DFT results

CrB-type MnB, +1.6% biaxial strain in the (010) plane, other dimensions held
functional: DFT (r2SCAN)
net magnetic moment: 1.03 μB/atom
measured: unstrained MnB (Cmcm): saturation moment per atom 0.77 μB (10 K, vibrating-sample magnetometry)

tetragonal Al4 Co5 Mo2 Ni1 (I4/mmm, #139)
functional: WC
density of states within about 0.4 eV of the Fermi level: 0.660 states/eV per atom

rhombohedral Ag3 Br8 Cu1 (R3̄m, #166)
functional: PET-MAD-S 1.6 (machine-learned potential)
formation energy: -0.36 eV/atom

monoclinic S1 Se2 (P2₁, #4), -2.4% biaxial strain in the (001) plane
functional: rev-vdW-DF2
remark: doubtful: it relaxed to a cell whose proportions differ from the given one's by over 8%
hole mass (harmonic mean over directions): 0.552 m_e
energy relative to the unstrained cell: 3.243 meV/atom
mean in-plane stress, positive in tension: -0.806 GPa

rhombohedral Ba2 La1 O6 Ta1 (R3̄, #148), -1% biaxial strain in the (11-20) plane
functional: hybrid DFT (HSE06)
remark: doubtful: the cells may differ in a second way, such as a distortion that only some of them made, so their differences needn't come from the stated change
mean electron effective mass: 0.74 m_e

orthorhombic Cu2 Ni6 Zn1 (Fmmm, #69)
functional: LDA+SOC
theoretical band gap: 0.00 eV

triclinic ordered Ta₁.₅Nb₀.₅O₃ (P1̄, #2), -2.4% uniaxial strain along [100]
functional: PET-OMAD-S (machine-learned potential)
energy relative to the unstrained cell: 6.142 meV/atom
uniaxial stress, positive in tension: -5.995 GPa

C7H6N2 (P21)
functional: HSE06+D3
remark: doubtful
hole mass (harmonic mean over directions): 6.515 m_e

Tl2S (P-3m1)
functional: MS2
remark: doubtful: it relaxed to a cell whose proportions differ from the given one's by over 8%
volume: 29.1 Å³/atom
measured: volume 28.71 Å³/atom (diffraction)

hexagonal Cd1 Pd2 (P6₃/mmc, #194)
functional: PET-MAD-S 1.6 (machine-learned potential)
bulk modulus: 133 GPa

trigonal Cu3 O4 V1 (P3̄m1, #164), on the lattice of Cu3PO4
functional: r2SCAN+D3(BJ)
mean distance to the nearest neighbour: 1.787 Å
mean distance from the V site to its 4 nearest neighbours: 1.727 Å

TiPdPb (F-43m)
functional: QSGW
theoretical smallest direct gap: 1.491 eV

Ti2VCr2N5 (R3m)
functional: DFT (PBEsol)
lattice constant a: 2.954 Å
lattice constant c: 34.87 Å
density: 6.062 g/cm³
mean distance to the nearest neighbour: 2.048 Å

trigonal H6 Ni1 Pd1 Rb2 (P3̄m1, #164)
functional: DFT (PBEsol)
bulk modulus: 28 GPa

triclinic Ba2 H1 I1 O1 (P1, #1)
functional: r2SCAN50
theoretical band gap: 6.38 eV

triclinic Cu1 Pd1 Sn6 (P1̄, #2)
functional: PET-OMat-S (machine-learned potential)
lowest optical phonon at the zone centre (negative if imaginary): 27.89 cm⁻¹